Crystal  Symmetry  System  Method  Remark  Average volume per atom [Å3/atom]  experiment
WMo  Cmme  +1% biaxial strain in the (100) plane  GGA-PBEsol  -  16  -
Lu2CoRu5B4  Cmmm  -  rSCAN  -  12  -
GaAlSe3  Cm  -  GGA-PBEsol  -  22  -
ε-Bi2O3  Pccn  -0.5% biaxial strain in the (100) plane  GGA-PBEsol  -  17  unstrained Bi2O3 (Pccn): volume 17.62 Å³/atom (293 K, diffraction)
ordered AlAs0.5P0.5  P3m1  -  LDA+SOC  -  21  -
normal spinel Mg2SnO4  Fd-3m  -  r²SCAN  -  11  -
NbTi2Mo3N6  P3m1  at 2.5 GPa  r²SCAN  -  10  -
ScSbSeTe2  R3m  -  PBE+D3(BJ)  -  28  -
ordered Sn0.5Si0.5O2  C222_1  -  GGA-PBE  -  18  -
MgAl2SnO6  R32  at 8 GPa  r²SCAN  -  9  -
La2MoSbSe2  P-4m2  -  MACE-MPA-0 (machine-learned potential)  -  27  -
CuNi2O3  I4/mmm  -  GGA-PBE  -  9  -
Nb2WMoS8  Pmm2  +2% uniaxial strain along [100]  GFN1-xTB (tight binding)  doubtful: this method may have relaxed the cell to another structure than the given one  17  -
MgAg2In  Fm-3m  -3% uniaxial strain along [111]  GGA-PBE  -  19  -
VNbO4  Cmmm  +2% biaxial strain in the (001) plane  r²SCAN  -  11  -
ordered W0.5Mo0.5SSe  P-6m2  +0.5% biaxial strain in the (0001) plane  PBE+D3(BJ)  -  19  -